DFT results

We ran DFT-r2SCAN on Th2S3-type Ti2O3 and found that its calculated Kane energy of the transition across the least direct gap is 0.05 eV.

When In4Sb2S9 [P-3c1] is calculated with DFT-HSE06, the calculated least direct gap is 1.53 eV.

When ordered GaAs0.25P0.75 [P-43m] (temperature: 300) is calculated with DFT-PBEsol, the lattice thermal conductivity in its best direction at 300 K by the Boltzmann equation in PBEsol is 43.75 W/(m K), the mean lattice thermal conductivity with one isotope of each element at 300 K by the Boltzmann equation in PBEsol is 45.26 W/(m K), the share of the heat-carrying phonons' scattering that is by four-phonon collisions at 300 K by the Boltzmann equation in PBEsol is 11.6 %, the free path beyond which half of the heat is carried at 300 K by the Boltzmann equation in PBEsol is 443.1 nm, the lattice thermal conductivity along a at 300 K by the Boltzmann equation in PBEsol is 43.75 W/(m K) and the lattice thermal conductivity along b at 300 K by the Boltzmann equation in PBEsol is 43.75 W/(m K).

We ran DFT-r2SCAN on Ba3Ti2O7 [I4/mmm] and found that its density is 6.01 g/cm³, its energy above competing phases is 7 meV/atom and its cohesive energy is 6.28 eV/atom.

We ran Eliashberg theory (on r2SCAN's linear response, with PBEsol's spin-orbit correction) on Hf2GaSb3 [P-4m2] and found that its Sommerfeld coefficient γ in r2SCAN, with any correction for spin-orbit coupling is 7.87 mJ/(mol K²), its superconducting temperature by anisotropic Eliashberg theory in r2SCAN, with any correction for spin-orbit coupling is 1.1 K, its electron-phonon coupling λ is 0.496, its superconducting temperature by isotropic Eliashberg theory in r2SCAN, with any correction for spin-orbit coupling is 1.0 K, its London penetration depth without defects in r2SCAN, with any correction for spin-orbit coupling is 62 nm and its coherence length without defects in r2SCAN, with any correction for spin-orbit coupling is 543 nm.

When the (010) surface plane of D0a TiCu3 is calculated with DFT-r2SCAN, the work function is 4.5 eV.

We ran DFT-r2SCAN on NaAu2Ga [Pnma] and found that its formation energy is -0.4 eV/atom.

When MgBe2Se3 [Cmc2_1] (temperature: 300) is calculated with Boltzmann equation in r2SCAN+rVV10, the mean lattice thermal conductivity at 300 K by the Boltzmann equation in r2SCAN is 19.65 W/(m K), the lattice thermal conductivity in its worst direction at 300 K by the Boltzmann equation in r2SCAN is 18.11 W/(m K), the ratio of the best direction's lattice thermal conductivity to the worst's at 300 K by the Boltzmann equation in r2SCAN is 1.14, the mean width of the phonons, as a share of their frequency, at 300 K by the Boltzmann equation in r2SCAN is 0.56 % and the share of the lattice thermal conductivity that is tunnelling between modes at 300 K by the Boltzmann equation in r2SCAN is 0.64 %.

We ran anisotropic Eliashberg theory in r2SCAN on Y3C2 [P-3m1] and found that its superconducting temperature by anisotropic Eliashberg theory in r2SCAN, with any correction for spin-orbit coupling is 0.0 K.

We ran DFT-r2SCAN on Zr4BN [Cmmm] (spin-orbit: if heavy) and found that its resistivity at 300 K of a square wire 8 nm wide in r2SCAN, with any correction for spin-orbit coupling is 38.4 μΩ cm.

We ran r2SCAN+rVV10 on CsAgThS3 [Cmcm] and found that its volume is 28 Å³/atom.

We ran AMSET without the carriers' screening of phonons (r2SCAN's bands fitted to HSE06's, with spin-orbit coupling) on BaCuCl3 [Cmcm] (temperature: 900, bands: hse06, carriers: electrons, doping: 19) and found that its mobility of electrons at 900 K by AMSET is 3 cm²/(V s), its mobility of electrons at 900 K by AMSET along the second-best axis is 2 cm²/(V s), its share of polar phonons in the pure crystal's scattering of electrons at 900 K is 98 %, its rate at which polar phonons scatter electrons in the pure crystal at 900 K is 797.2 per ps, its mobility with 10¹⁹ electrons per cm³ at 900 K by AMSET is 3 cm²/(V s) and its conductivity with 10¹⁹ electrons per cm³ at 900 K by AMSET is 4 S/cm.

When BiBO3 [P2_1/c] is calculated with AMSET without the carriers' screening of phonons (r2SCAN's bands fitted to HSE06's, with spin-orbit coupling), the share of polar phonons in the pure crystal's scattering of holes at 600 K is 98 %, the ratio of the best axis's peak power factor with holes at 600 K by AMSET to the worst axis's at that doping is 2.8, the peak power factor with holes at 600 K by AMSET along the best axis is 2.2 μW/(cm K²), the conductivity with 10¹⁹ holes per cm³ at 600 K by AMSET is 4 S/cm and the mobility with 10¹⁹ holes per cm³ at 600 K by AMSET is 2 cm²/(V s).

When Y2TeS2 [Immm] is calculated with r2SCAN's bands fitted to HSE06's (with spin-orbit coupling), the band gap of the bands used, in HSE06 with spin-orbit coupling is 2.36 eV.

When Re2N [P63/mmc] is calculated with r2SCAN, intrinsic part, bands filled at 300 K, the spin Hall conductivity in r2SCAN with the spin along its own flow is 158 ħ/e S/cm and the spin Hall conductivity in r2SCAN is -94 ħ/e S/cm.

When Zn4B6O13 [I-43m] is calculated with DD-RSH-CAM with spin-orbit coupling, the calculated band gap is 7.6 eV. Experiment gives it a band gap of 5.71 eV (UV cutoff edge in transmission).

When CaGeN2 [I-42d] is calculated with DFT-HSE06, the calculated band gap is 3.9 eV.

We ran r2SCANh on Cu2ZnSiTeSe3 [Cm] and found that its magnetic moment is 0.0 μB/atom.

When ordered Mg0.5Hg0.5O [R-3m] (start: r²SCAN) is calculated with GW (G0W0 from r2SCAN), the calculated band gap is 3.6 eV.

We ran AMSET without the carriers' screening of phonons (r2SCAN's bands fitted to HSE06's, with spin-orbit coupling) on Na4ZnP2 [R-3m] and found that its mobility of holes at 900 K by AMSET is 2 cm²/(V s), its peak power factor with holes at 900 K by AMSET is 8.3 μW/(cm K²), its Seebeck coefficient with 10¹⁹ holes per cm³ at 900 K by AMSET is 582 μV/K, its peak figure of merit with holes at 900 K for an assumed lattice is 0.56, its mobility of holes at 900 K by AMSET along the second-best axis is 2 cm²/(V s) and its rate at which polar phonons scatter holes in the pure crystal at 900 K is 612.7 per ps.

When the (100) surface plane of Nb8Re [I4/mmm] is calculated with DFT-r2SCAN, the surface energy is 2.5 J/m2.

When monoclinic AlNbO4 [C2/m] (temperature: 300) is calculated with DFT-HSE06, the lattice thermal conductivity in its best direction at 300 K by the Boltzmann equation in HSE06 is 21.73 W/(m K), the mean lattice thermal conductivity with one isotope of each element at 300 K by the Boltzmann equation in HSE06 is 17.40 W/(m K), the share of the heat-carrying phonons' scattering that is by four-phonon collisions at 300 K by the Boltzmann equation in HSE06 is 3.1 %, the free path beyond which half of the heat is carried at 300 K by the Boltzmann equation in HSE06 is 75.2 nm, the lattice thermal conductivity along a at 300 K by the Boltzmann equation in HSE06 is 15.08 W/(m K) and the lattice thermal conductivity along b at 300 K by the Boltzmann equation in HSE06 is 21.73 W/(m K). In the lab, AlNbO4 (C2/m) shows a thermal conductivity of 2 W/(m K) (polycrystal, 90.6% dense, 298 K, laser flash with DSC heat capacity).

We ran DFT-HSE06 on kesterite Cu2MgSnSe4 and found that its magnetic moment is 0.0 μB/atom.

We ran an independent-particle absorption spectrum (r2SCAN, shifted to G0W0's gap) on ordered Mg0.2Cd0.8Se [I-4] and found that its limiting solar efficiency of a film 30 nm thick is 4.68 %, its calculated height of the onset of absorption above the band gap is 0.02 eV, its birefringence at 589 nm is 0.002 and its refractive index at 589 nm is 2.54.